At the HSE06 hybrid DFT level, cubic Ag1 Ca2 Sn1 (space group Fm-3m) shows an energy of formation of -0.53 eV per atom.
At the DFT-LDA level, orthorhombic H4 K1 Pd2 Rb3 (space group Amm2) (remark: doubtful: it includes the strain energy of another functional's geometry) shows an energy of mixing from Rb2PdH2 and K2PdH2 in the I4/mmm structure of 3.956 meV/atom.
At the rSCAN level, trigonal Al1 Zn2 (space group P-3m1) shows an energy of formation of 0.02 eV per atom.
According to PET-OMAD-S (machine-learned potential), MgMoPt6 (space group P4/mmm) has a shear modulus (Hill average) of 97.53 GPa, a Young's modulus (Hill average) of 256.3 GPa, an elastic constant C11 of 330.9 GPa, an elastic constant C12 of 179.7 GPa, an elastic constant C13 of 182.2 GPa and an elastic constant C33 of 316.9 GPa.
At the r2SCAN meta-GGA level, monoclinic Al2 In1 Mg1 Sr2 (space group Cm) shows a volume of 27.9 Å³ per atom.
According to GAM, rhombohedral C4 Cu1 Ga1 N3 P1 (space group R3m) has a computed band gap of 3.13 eV.
At the rSCAN level, tetragonal Al3 As2 Sb1 (space group I-4m2) (remark: doubtful: it includes the strain energy of another functional's geometry) shows an energy of formation of -0.50 eV per atom.
According to r2SCAN meta-GGA, rhombohedral O12 V6 W1 (space group R-3) has an energy of formation of -2.54 eV per atom.
At the EV93 level, tetragonal H1 I2 Rb1 (space group I4/mcm) (remark: doubtful) shows a hole mass (harmonic mean over directions) of 1.021 m_e.
According to DFT (PBEsol), wurtzite BAs (space group P63mc) has a volume of 13.6 Å³ per atom. In the lab, BAs (F-43m) shows a volume of 13.63 Å³/atom (diffraction).
According to DFT (PBEsol), rhombohedral Co4 V3 Zn1 (space group R-3m) has a net moment of 0.62 μB per atom.
According to LAK, cubic TaC (+3% uniaxial strain along [111]) has a density of states within about 0.2 eV of the Fermi level of 0.303 states/eV per atom, a mean Fermi velocity of 9.940 10⁵ m/s and a uniaxial stress, positive in tension of 13.55 GPa.
According to HSE06 hybrid DFT, tetragonal Ir1 Ta1 (space group I41/amd) has a bulk modulus of 303 GPa.
At the r2SCAN+rVV10 level, monoclinic S5 Se1 W2 Zr1 (space group Cm) (+1.5% biaxial strain in the (001) plane) shows a longest distance from W to its first shell of neighbours of 2.825 Å and a strain normal to the (001) plane of -0.773 %.
According to PET-MAD-S 1.6+D3(BJ) (machine-learned potential), rhombohedral Na1 S2 Sc1 (space group R-3m) has a volume of 19.7 Å³ per atom.
According to DFT (PBEsol), orthorhombic Al2 Ga1 In1 P4 (space group Pmm2) has an energy of formation of -0.43 eV per atom.